Relaxed structures from a DFT study of 2H-MoS2 (P63/mmc) with Nb on 3.12% of the Mo sites (5.8×10²⁰ cm⁻³); bulk layered crystal, periodic array of neutral dopants, at the undoped r2SCAN+rVV10 lattice

They can include metastable forms, forms that only their symmetry keeps from distorting, and reference structures, such as a clean host or a free molecule. Many lattices were held, and may come from another functional.

A doped cell (31 Mo, 1 Nb and 64 S atoms), relaxed in r2SCAN+rVV10 on the undoped crystal's lattice:
96
Lattice="0 0 -12.4361 6.3464 -10.9923 0 -6.3464 -10.9923 0" pbc="T T T"
S 0 -18.282 -10.899
S -1.588 -15.563 -10.884
S 1.588 -15.563 -10.884
S -3.166 -12.83 -10.884
S 0 -12.824 -10.886
S 3.166 -12.83 -10.884
S -4.726 -10.096 -10.899
S -1.578 -10.08 -10.884
S 1.578 -10.08 -10.884
S 4.726 -10.096 -10.899
S -3.174 -7.328 -10.878
S 0 -7.329 -10.882
S 3.174 -7.328 -10.878
S -1.587 -4.58 -10.882
S 1.587 -4.58 -10.882
S 0 -1.832 -10.878
Nb 0 -20.153 -9.327
Mo -1.591 -17.387 -9.327
Mo 1.591 -17.387 -9.327
Mo -3.17 -14.655 -9.327
Mo 0 -14.651 -9.327
Mo 3.17 -14.655 -9.327
Mo -4.747 -11.921 -9.327
Mo -1.582 -11.911 -9.327
Mo 1.582 -11.911 -9.327
Mo 4.747 -11.921 -9.327
Mo -3.156 -9.165 -9.327
Mo 0 -9.164 -9.327
Mo 3.156 -9.165 -9.327
Mo -1.587 -6.413 -9.327
Mo 1.587 -6.413 -9.327
Mo 0 -3.663 -9.327
S 0 -18.282 -7.755
S -1.588 -15.563 -7.77
S 1.588 -15.563 -7.77
S -3.166 -12.83 -7.77
S 0 -12.824 -7.768
S 3.166 -12.83 -7.77
S -4.726 -10.096 -7.755
S -1.578 -10.08 -7.77
S 1.578 -10.08 -7.77
S 4.726 -10.096 -7.755
S -3.174 -7.328 -7.776
S 0 -7.329 -7.772
S 3.174 -7.328 -7.776
S -1.587 -4.58 -7.772
S 1.587 -4.58 -7.772
S 0 -1.832 -7.776
S 0 -20.153 -4.667
S -1.587 -17.405 -4.667
S 1.587 -17.405 -4.667
S -3.173 -14.657 -4.666
S 0 -14.657 -4.666
S 3.173 -14.657 -4.666
S -4.76 -11.908 -4.667
S -1.587 -11.908 -4.666
S 1.587 -11.908 -4.666
S 4.76 -11.908 -4.667
S -3.173 -9.16 -4.667
S 0 -9.16 -4.666
S 3.173 -9.16 -4.667
S -1.587 -6.412 -4.667
S 1.587 -6.412 -4.667
S 0 -3.664 -4.667
Mo 0 -18.321 -3.109
Mo -1.587 -15.573 -3.109
Mo 1.587 -15.573 -3.109
Mo -3.174 -12.824 -3.109
Mo 0 -12.824 -3.109
Mo 3.174 -12.824 -3.109
Mo -4.76 -10.076 -3.109
Mo -1.587 -10.076 -3.109
Mo 1.587 -10.076 -3.109
Mo 4.76 -10.076 -3.109
Mo -3.173 -7.328 -3.109
Mo 0 -7.328 -3.109
Mo 3.173 -7.328 -3.109
Mo -1.586 -4.58 -3.109
Mo 1.586 -4.58 -3.109
Mo 0 -1.832 -3.109
S 0 -20.153 -1.551
S -1.587 -17.405 -1.551
S 1.587 -17.405 -1.551
S -3.173 -14.657 -1.552
S 0 -14.657 -1.552
S 3.173 -14.657 -1.552
S -4.76 -11.908 -1.551
S -1.587 -11.908 -1.552
S 1.587 -11.908 -1.552
S 4.76 -11.908 -1.551
S -3.173 -9.16 -1.551
S 0 -9.16 -1.552
S 3.173 -9.16 -1.551
S -1.587 -6.412 -1.551
S 1.587 -6.412 -1.551
S 0 -3.664 -1.551
